DFT results

In$_{5}$PdY$_{3}$ [P$\bar{6}$2m] was studied in HISS, where its density of states within about 0.2 eV of the Fermi level equals 0.234 states/eV per atom.
Cu$_{2}$NiIr [C2/m] (biaxially strained by -2% in the (100) plane) was studied in GGA-PBEsol, where its density of states within about 0.2 eV of the Fermi level equals 0.910 states/eV per atom, its mean Fermi velocity equals 3.037 10⁵ m/s, its energy relative to the unstrained cell equals 15.39 meV/atom and its mean in-plane stress, positive in tension equals -10.99 GPa.
Within DFT-LDA, Pt$_{3}$Mo [Pm$\bar{3}$m] is found to have a density of states within about 0.2 eV of the Fermi level of 1.543 states/eV per atom, a mean Fermi velocity of 2.773 10⁵ m/s and a largest spin moment on one atom of 0.009 μB.
Within MS-B86bl, Cu2SnP2 [P-3m1] is found to have a density of states within about 0.2 eV of the Fermi level of 0.429 states/eV per atom.
MgLa3N [Pmmm] (-2% biaxial strain in the (010) plane) was studied in r2SCAN+SOC, where its density of states within about 0.2 eV of the Fermi level equals 0.964 states/eV per atom, its energy relative to the unstrained cell equals 5.370 meV/atom and its mean in-plane stress, positive in tension equals -1.493 GPa.
Al$_{3}$FePt$_{2}$Hf$_{3}$ [P$\bar{6}$2m] was studied in r2SCAN+SOC (remark: doubtful), where its density of states within about 0.2 eV of the Fermi level equals 0.425 states/eV per atom.
Within GGA-PBEsol, Al$_{4}$SnRhSc [P4/mmm] (+1% biaxial strain parallel to (100), zero out-of-plane strain) is found to have a density of states within about 0.2 eV of the Fermi level of 0.353 states/eV per atom, an energy relative to the unstrained cell of 2.765 meV/atom and a mean in-plane stress, positive in tension of 2.419 GPa.
Zn$_{5}$Pd$_{4}$Pt [P4/mmm] was studied in SCAN, where its density of states within about 0.2 eV of the Fermi level equals 0.311 states/eV per atom.
ZnMnB [Cmmm] was studied in PBEsol+SOC, where its density of states within about 0.2 eV of the Fermi level equals 0.664 states/eV per atom, its largest spin moment on one atom equals 0.579 μB and its largest orbital moment on one atom, in size equals 0.003 μB.
Within GGA-PBEsol, Co$_{5}$PdFe$_{3}$Mn [Pmm2] (remark: doubtful) is found to have a density of states within about 0.2 eV of the Fermi level of 1.220 states/eV per atom, a spin polarisation near the Fermi level of -31.53 %, a shear modulus (Hill average) of 89.48 GPa, a Young's modulus (Hill average) of 234.6 GPa, a largest spin moment on one atom of 2.559 μB and a Poisson's ratio (Hill average) of 0.311.
alpha′-Ag3In [Pm-3m] (+2.4% uniaxial strain along [110], other dimensions held) was studied in GGA-PBEsol, where its density of states within about 0.2 eV of the Fermi level equals 0.294 states/eV per atom, its mean Fermi velocity equals 12.34 10⁵ m/s, its energy relative to the unstrained cell equals 4.268 meV/atom and its uniaxial stress, positive in tension equals 3.174 GPa.
Within rVV10, CuSF [C2/m] is found to have a density of states within about 0.2 eV of the Fermi level of 0.496 states/eV per atom.
Within r²SCAN, GaAlCoLa [Cmc2$_{1}$] (constrained to the YCoAlGa lattice) is found to have a density of states within about 0.2 eV of the Fermi level of 0.570 states/eV per atom.
Within r²SCAN, Ag$_{2}$Cu$_{4}$MoTi [P$\bar{4}$m2] is found to have a density of states within about 0.2 eV of the Fermi level of 0.678 states/eV per atom, a spin polarisation near the Fermi level of -22.77 % and a largest spin moment on one atom of 2.136 μB.
SnNi$_{3}$ [P6$_{3}$/mmc] (at a pressure of 4 GPa) was studied in HSE, where its density of states within about 0.2 eV of the Fermi level equals 0.301 states/eV per atom.
Within GGA-PBEsol, L12 Pt3Ge [Pm-3m] is found to have a density of states within about 0.2 eV of the Fermi level of 0.378 states/eV per atom, a mean Fermi velocity of 3.315 10⁵ m/s, a shear modulus (Hill average) of 56.15 GPa, a Young's modulus (Hill average) of 156.3 GPa, an elastic constant C11 of 300.1 GPa and an elastic constant C12 of 210.4 GPa.
Sb$_{2}$Ga$_{2}$S$_{3}$Te$_{3}$ [R3m] was studied in rev-vdW-DF2, where its density of states within about 0.2 eV of the Fermi level equals 0.130 states/eV per atom.
Mn3FeAl4 [P4/mmm] was studied in GGA-PBEsol, where its density of states within about 0.2 eV of the Fermi level equals 0.748 states/eV per atom, its spin polarisation near the Fermi level equals -51.12 % and its largest spin moment on one atom equals 2.017 μB.
AuRbCsBr$_{4}$ [Pmmm] was studied in DFT-LDA, where its density of states within about 0.2 eV of the Fermi level equals 0.430 states/eV per atom.
Within r2SCAN-L, ZrWMn4 [F-43m] is found to have a density of states within about 0.2 eV of the Fermi level of 1.656 states/eV per atom.
Sn$_{3}$In$_{2}$Mg$_{3}$ [Immm] was studied in SG4, where its density of states within about 0.2 eV of the Fermi level equals 0.409 states/eV per atom.
Measurements on unstrained Ba2ReNiO6 (six-layer hexagonal, P3m1) find an ordered moment of 1.6 μB (for Ni, along c, neutron powder diffraction). Ba2ReNiO6 [Fm-3m] (on the lattice of Ba2UNiO6) was studied in GGA-PBEsol, where its density of states within about 0.2 eV of the Fermi level equals 0.765 states/eV per atom, its spin polarisation near the Fermi level equals -9.31 %, its elastic constant C11 equals 34.65 GPa, its elastic constant C12 equals 91.94 GPa, its elastic constant C44 equals 56.18 GPa and its largest spin moment on one atom equals 1.271 μB.
Cu$_{4}$CaAs$_{2}$ [R$\bar{3}$m] was studied in WC, where its density of states within about 0.2 eV of the Fermi level equals 0.220 states/eV per atom.
When Fe2AlB2 (Cmmm) is measured, the ordered moment is 1 μB (orthorhombic AlFe2B2 type, powder, for Fe, magnetometry). Fe2AlB2 [Cmmm] was studied in PBEsol+SOC, where its density of states within about 0.2 eV of the Fermi level equals 0.509 states/eV per atom, its largest spin moment on one atom equals 1.208 μB and its largest orbital moment on one atom, in size equals 0.005 μB.